| Formula | Space group | Case | Theory | Remark | top zone-centre optical mode [cm-1] | observed |
|---|---|---|---|---|---|---|
| ordered Ba0.5Sr0.5TiO3 | No. 225 | ε_[111] = -1.5%, uniaxial | CHGNet 0.3.0 (machine-learned potential) | without LO-TO splitting | 794 | - |
| S2V | No. 164 | +3.6% biaxial strain parallel to (0001), zero out-of-plane strain | DFT-LDA | without LO-TO splitting | 411 | unstrained S2V (P-3m1): highest zone-centre phonon = 390 cm⁻¹ (powder, 5 K, far-infrared absorption in a CsI pellet) |
| O6Pb2SnTi | No. 107 | - | GGA-PBEsol | without LO-TO splitting | 780 | - |
| CuSi2Zr | No. 129 | - | GGA-PBE | without LO-TO splitting | 349 | - |
| Mg2TiHfO6 | R3 | on the lattice of Mg2TiGeO6 | GGA-PBEsol | without LO-TO splitting | 741 | - |
| CdPb4Se5 | No. 139 | - | GFN1-xTB (tight binding) | without LO-TO splitting | 171 | - |
| ordered SnS1.6Se0.4 | No. 164 | ordered P-3m1 structure with 20% unlike-atom pairs | MACE-MPA-0+D3(BJ) (machine-learned potential) | without LO-TO splitting | 344 | - |
| Se10Ta3V | No. 8 | - | PET-MAD-S 1.6 (machine-learned potential) | without LO-TO splitting | 293 | - |
| ordered In0.5Ga0.25Al0.25P | No. 8 | -1% biaxial strain parallel to (001) | r²SCAN | without LO-TO splitting | 437 | - |
| WMn3O8 | C2/m | - | PET-OMat-S (machine-learned potential) | without LO-TO splitting | 796 | - |
| C15 Mo2Zr | - | -0.8% biaxial strain parallel to (001) | r²SCAN | without LO-TO splitting | 327 | - |
| ordered In0.5Al0.5Sb | No. 115 | -0.75% biaxial strain parallel to (001) | MACE-MPA-0 (machine-learned potential) | without LO-TO splitting | 284 | - |